First-principles data

Within DFT-PBE, MoAlN₂ in P4/mmm is found to have a lowest optical phonon at the zone centre (negative if imaginary) of 147.7 cm⁻¹. PtPb in P63/mmc was studied in PET-OMAD-S (machine-learned potential), where its lowest optical phonon at the zone centre (negative if imaginary) equals 70.94 cm⁻¹. L10 TiGa (biaxial ε∥ = +2.4%, (001) plane) was studied in SCAN, where its lowest optical phonon at the zone centre (negative if imaginary) equals 227.6 cm⁻¹. Zn₂AsBr in R3m (uniaxial [112̄0] strain of +0.75%) was studied in DFT (LDA), where its lowest optical phonon at the zone centre (negative if imaginary) equals 39.73 cm⁻¹. Within SevenNet-l3i5 (machine-learned potential), Ba₃ZrNb₂O₉ in P4/mmm is found to have a lowest optical phonon at the zone centre (negative if imaginary) of 64.62 cm⁻¹. RuCoAl₂ in P4/mmm was studied in DFT (LDA), where its lowest optical phonon at the zone centre (negative if imaginary) equals 187.7 cm⁻¹. Within DFT-PBE, Sr2CaO3 in P-3m1 (-1.2% biaxial strain in the (0001) plane) is found to have a lowest optical phonon at the zone centre (negative if imaginary) of 95.55 cm⁻¹, a mean electronic relative permittivity of 3.823, a long-wavelength refractive index (mean over directions) of 1.955 and a birefringence (extraordinary less ordinary index) of 0.011. NaCuS in P4/nmm was studied in DFT (r2SCAN), where its lowest optical phonon at the zone centre (negative if imaginary) equals 83.03 cm⁻¹. iron diphosphide in Pnnm (in the FeAs₂ lattice) was studied in DFT-PBEsol, where its lowest optical phonon at the zone centre (negative if imaginary) equals 168.1 cm⁻¹. Within PET-OMAD-S (machine-learned potential), WMo₂ in P3̄m1 (uniaxial [0001] strain of -1.2%) is found to have a lowest optical phonon at the zone centre (negative if imaginary) of 170.5 cm⁻¹. tin monosulfide in P6₃mc was studied in DFT (LDA), where its lowest optical phonon at the zone centre (negative if imaginary) equals 45.42 cm⁻¹. In3AsSb2 in Imm2 (at 1 GPa) was studied in DFT-PBEsol, where its lowest optical phonon at the zone centre (negative if imaginary) equals 38.56 cm⁻¹. ZrPCl in P3m1 (biaxial ε∥ = +2.4%, (0001) plane) was studied in PET-OMAD-S+D3(BJ) (machine-learned potential), where its lowest optical phonon at the zone centre (negative if imaginary) equals 139.9 cm⁻¹. Within DFT-PBE, zinc blende SiSn (uniaxial [111] strain of +1%) is found to have a lowest optical phonon at the zone centre (negative if imaginary) of 329.4 cm⁻¹. Within LAK, cubic perovskite lead metastannate in Pm3̄m is found to have a lowest optical phonon at the zone centre (negative if imaginary) of -103.6 cm⁻¹. Within DFT (LDA), rutile GeO2 in P42/mnm (at 8 GPa) is found to have a lowest optical phonon at the zone centre (negative if imaginary) of 135.4 cm⁻¹, a mean electronic relative permittivity of 4.141, a long-wavelength refractive index (mean over directions) of 2.035 and a birefringence (extraordinary less ordinary index) of 0.081. Experimentally, GeO2 (P42/mnm) at ambient pressure has an electronic permittivity of 4.1 (in the basal plane). Experimentally, GeO2 (hexagonal, P3121) at ambient pressure has a size of the birefringence of 0.04. Experimentally, GeO2 (tetragonal, rutile, P42/mnm) at ambient pressure has a refractive index of 2.05. Within DFT-PBEsol, LiInCl4 in R-3m (at 6 GPa) is found to have a lowest optical phonon at the zone centre (negative if imaginary) of -84.25 cm⁻¹. YC6 in P63/mmc was studied in MACE-MPA-0 (machine-learned potential), where its lowest optical phonon at the zone centre (negative if imaginary) equals 62.16 cm⁻¹. Within PET-OMAD-S (machine-learned potential), TiTaMo2 in P4/mmm is found to have a lowest optical phonon at the zone centre (negative if imaginary) of 113.8 cm⁻¹. Within SevenNet-0 (machine-learned potential), Nb₄CN₃ in Cmmm is found to have a lowest optical phonon at the zone centre (negative if imaginary) of -134.8 cm⁻¹. cubic perovskite barium stannate (uniaxial [110] strain of -0.75%) was studied in rigid-ion Morse (force field), where its lowest optical phonon at the zone centre (negative if imaginary) equals 139.3 cm⁻¹. Pb2SSe in R-3m (+1% biaxial strain in the (0001) plane) was studied in DFT-PBE, where its lowest optical phonon at the zone centre (negative if imaginary) equals 42.76 cm⁻¹. AlBNAs in P6̄m2 was studied in PBE+D3(BJ), where its lowest optical phonon at the zone centre (negative if imaginary) equals -138.2 cm⁻¹. Within DFT (LDA), CdHgI₄ in P4̄m2 is found to have a lowest optical phonon at the zone centre (negative if imaginary) of 20.71 cm⁻¹.